crystal, space group, system, theory, remark, result, observed
Ga3PtY4, No. 44, -, BLYP, -, density of states within about 0.2 eV of the Fermi energy 0.748 states/eV per atom, -
Fe6GaCd, P4/mmm, on the lattice of Fe6GaIn, optB86b-vdW, -, density of states within about 0.2 eV of the Fermi energy 0.681 states/eV per atom; electron spin polarization in an energy window around EF -57.53 %; largest on-site spin moment 2.541 μ_B, -
1T-NbTe2, -, -, TASK, -, density of states within about 0.2 eV of the Fermi energy 0.583 states/eV per atom; mean Fermi speed 4.853 10⁵ m/s, -
Nb3TaTi, No. 42, at the lattice parameters of TiTaW3, r2SCAN, -, density of states within about 0.2 eV of the Fermi energy 1.395 states/eV per atom, -
In3B2Sb5, No. 119, -, MVS, -, density of states within about 0.2 eV of the Fermi energy 0.045 states/eV per atom, -
Pd3Ru, No. 221, -, LDA, -, density of states within about 0.2 eV of the Fermi energy 1.490 states/eV per atom; modulus of rigidity (Hill average) 104.1 GPa; Young's modulus E in the Hill approximation 275.3 GPa; c11 346.2 GPa; c12 215.3 GPa; c44 142.0 GPa, -
InAu, No. 62, +2.4% [100] uniaxial strain, rMS-RPBEl, -, density of states within about 0.2 eV of the Fermi energy 0.308 states/eV per atom, -
GaInAs2, No. 25, -, OFR2, -, density of states within about 0.2 eV of the Fermi energy 0.370 states/eV per atom, -
Al5Ag3, No. 47, at the lattice parameters of Ag3Sn5, PBEsol, -, density of states within about 0.2 eV of the Fermi energy 0.447 states/eV per atom, -
Li8Pt, No. 139, -, SCAN+rVV10, -, density of states within about 0.2 eV of the Fermi energy 0.384 states/eV per atom, -
CoPtNiSi3, Pmm2, -2.4% uniaxial strain along [100], LDA, -, density of states within about 0.2 eV of the Fermi energy 0.555 states/eV per atom, -
CuCoTi6, No. 139, -, HSE06, -, density of states within about 0.2 eV of the Fermi energy 0.504 states/eV per atom; modulus of rigidity (Hill average) 72.25 GPa; Young's modulus E in the Hill approximation 185.2 GPa; c11 228.2 GPa; c12 89.85 GPa; c13 111.8 GPa, -
AuLaZn2Te4, No. 10, at 4 GPa, r2SCAN, "doubtful: the cells may differ in a second way, such as a distortion that only some of them made, so their differences needn't come from the stated change", density of states within about 0.2 eV of the Fermi energy 0.106 states/eV per atom, -
T′-CuLa2O4, -, -, PBEsol+SOC, "doubtful: the average over energy may be far from the value at the Fermi level itself, and can even change the other way", density of states within about 0.2 eV of the Fermi energy 0.137 states/eV per atom, -
Sn4Pt, No. 68, -, r2SCAN, -, density of states within about 0.2 eV of the Fermi energy 0.285 states/eV per atom, -
Ga2Y6N, No. 225, -, r2SCAN, -, density of states within about 0.2 eV of the Fermi energy 0.743 states/eV per atom; modulus of rigidity (Hill average) 43.27 GPa; Young's modulus E in the Hill approximation 106.3 GPa; c11 115.2 GPa; c12 40.18 GPa; c44 47.61 GPa, -
Cu2Sb-type AlMnGe, No. 129, -, LDA, -, density of states within about 0.2 eV of the Fermi energy 0.665 states/eV per atom; electron spin polarization in an energy window around EF -63.03 %; largest on-site spin moment 1.477 μ_B; MAE (positive for easy axis) 0.102 meV/atom; magnetocrystalline anisotropy energy density (positive for an easy axis) 1.165 MJ/m³; element-resolved orbital moment for the most magnetic element 0.032 μ_B, "ordered moment 1.4 μB (powder, for Mn, neutron diffraction), magnetic anisotropy constant 0.65 MJ/m³ (tetragonal)"
MnMo2S2Se4, No. 156, -, HSE06, not the ground state, density of states within about 0.2 eV of the Fermi energy 0.074 states/eV per atom; electron spin polarization in an energy window around EF 99.56 %; largest on-site spin moment 3.598 μ_B, -
Hf2ZrSe4Te2, P-3m1, -, r2SCAN+D3(BJ), -, density of states within about 0.2 eV of the Fermi energy 0.113 states/eV per atom, -
PdAu6Sn, I4/mmm, on the lattice of PdAu6Ga, r2SCAN, -, density of states within about 0.2 eV of the Fermi energy 0.230 states/eV per atom; modulus of rigidity (Hill average) 36.82 GPa; Young's modulus E in the Hill approximation 103.5 GPa; c11 214.5 GPa; c12 180.5 GPa; c13 163.3 GPa, -
NiCuDyGe2, No. 119, -, LDA, doubtful, density of states within about 0.2 eV of the Fermi energy 3.533 states/eV per atom, -
PtLuC2, No. 129, at the lattice parameters of LuNiC2, mBEEF, -, density of states within about 0.2 eV of the Fermi energy 0.181 states/eV per atom, -
MoMnIrGe, F-43m, +1% uniaxial strain along [001], LDA, -, density of states within about 0.2 eV of the Fermi energy 0.351 states/eV per atom; mean Fermi speed 3.414 10⁵ m/s; electron spin polarization in an energy window around EF 31.77 %; largest on-site spin moment 2.531 μ_B; MAE (positive for easy axis) 0.027 meV/atom; magnetocrystalline anisotropy energy density (positive for an easy axis) 0.318 MJ/m³, -
AlNiGe, No. 216, -, r2SCAN, -, density of states within about 0.2 eV of the Fermi energy 0.329 states/eV per atom; mean Fermi speed 9.194 10⁵ m/s; modulus of rigidity (Hill average) 61.32 GPa; Young's modulus E in the Hill approximation 159.8 GPa; c11 200.6 GPa; c12 102.8 GPa, -